First-principles data

When InSb0.5As0.5 (alloy, zinc blende, F-43m) is measured, the band gap is 0.11 eV (film, 5 K, magneto-infrared transmission). We ran PBE+D3(BJ) on ordered InSb₀.₅As₀.₅ (Cm, no. 8) (R3m-type ordering) and found that its computed band gap is 0.00 eV.
In the lab, InP (P63mc) shows a band gap of 1.42 eV (nanostructure, 300 K, photoluminescence). When wurtzite InP is calculated with HSE06@PBE, the computed band gap is 1.42 eV.
We ran DFT (PBEsol) on SnZnAl₂O₆ (P6̄m2, no. 187) (constrained to the Sc₂ZnSnO₆ lattice) and found that its computed band gap is 0.00 eV.
When SnPb (P4/mmm, no. 123) is calculated with optB88-vdW, the computed band gap is 0.00 eV.
In experiments on ZnS (cubic, F-43m), the band gap is 3.8 eV (single crystal). We ran HSE06@PBE on ZnS (P6₃/mmc, no. 194) and found that its computed band gap is 1.35 eV.
We ran r²SCAN+rVV10 on NiSBr (Pmmn) and found that its computed band gap is 0.00 eV.
When Ba2LaSbO6 (C2/m) is calculated with DFT (PBEsol), the computed band gap is 4.06 eV.
When AsNbO₄ (Pnna, no. 52) is calculated with SCAN, the computed band gap is 2.78 eV.
When Sn₅SiGe₆ (P31m, no. 157) ([11̄00], [112̄0] shear strain component = +1.5%) is calculated with DFT (PBEsol), the computed band gap is 0.00 eV.
We ran MS2 on ordered Ge₀.₅Sn₀.₅O₂ (I4₁md, no. 109) and found that its computed band gap is 1.12 eV.
Measurements on unstrained CaF2 (Fm-3m) find a band gap of 11.8 eV. We ran DFT (PBE) on fluorite CaF₂ (uniaxial strain ε = +2% along [001]) and found that its computed band gap is 7.28 eV.
Measurements on unstrained HgGa2Se4 (I-4) find a band gap of 1.95 eV (300 K, unpolarized, optical absorption). When defect chalcopyrite HgGa2Se4 (I-4) (+1.5% uniaxial strain along [001], other dimensions held) is calculated with MS2, the computed band gap is 1.34 eV.